DFT results

AlScCu2O4 (space group R-3m) (superlattice with a 2 + 2 repeat) was studied in r2SCAN, where its median energy of optical transitions equals 5.768 eV. Within rSCAN, Cd2Ag2ScLaP4 (space group P3m1) (superlattice with a 2 + 2 repeat) is found to have a calculated E_g of 0.77 eV. Ag2CuNiIn4 (space group P-6m2) (2 + 2 superlattice) was studied in MACE-MPA-0 (machine-learned potential), where its formation energy equals 0.07 eV/atom. InB2 (space group P6/mmm) was studied in PBEsol, where its mean atomic volume equals 11.5 Å^3/atom. Within TPSS, hcp In (space group P63/mmc) is found to have a mean atomic volume of 26.4 Å^3/atom. In experiments on In (I4/mmm), the volume is 26.02 Å³/atom (diffraction). HgBeSi2As4 (space group I-4) was studied in PBEsol, where its directional harmonic mean hole mass ⟨1/m_h*⟩⁻¹ equals 0.160 m₀. Within HISS, CoRhPtW (space group Ama2) (superlattice with a 1 + 1 repeat) is found to have a mean density of states in a window of roughly ±0.4 eV centred on E_F of 0.442 states/eV per atom, a spin polarization P close to the Fermi level of 4.09 % and a maximum atom-resolved spin moment of 2.187 Bohr magnetons. Sc4BC (space group Imma) (1 + 1 superlattice) was studied in AM05, where its mean density of states in a window of roughly ±0.4 eV centred on E_F equals 0.998 states/eV per atom. Within r2SCAN, Pb2RuFeNb2Li2 (space group P-4m2) (superlattice with a 2 + 2 repeat) (remark: doubtful) is found to have an electron band mass of 0.44 m₀. ordered Pt3Al0.5Ga0.5 (space group R-3m) (superlattice with a 2 + 2 repeat) was studied in r2SCAN, where its mass per unit volume equals 17.72 g/cm3, its average distance from each atom to its closest neighbor equals 2.742 Å, its lattice constant a equals 5.518 Å, its cell length c equals 27.02 Å, its average bond length from Al to its 12 closest atoms equals 2.750 Å and its average bond length from Ga to its 12 closest atoms equals 2.767 Å. HgSnSe (space group Cmme) was studied in LDA, where its mean density of states in a window of roughly ±0.4 eV centred on E_F equals 0.165 states/eV per atom. KRbTiCl5 (space group Pmmm) (1 + 1 superlattice) was studied in r2SCAN, where its mean density of states in a window of roughly ±0.4 eV centred on E_F equals 0.267 states/eV per atom, its spin polarization P close to the Fermi level equals 99.99 % and its maximum atom-resolved spin moment equals 0.872 Bohr magnetons.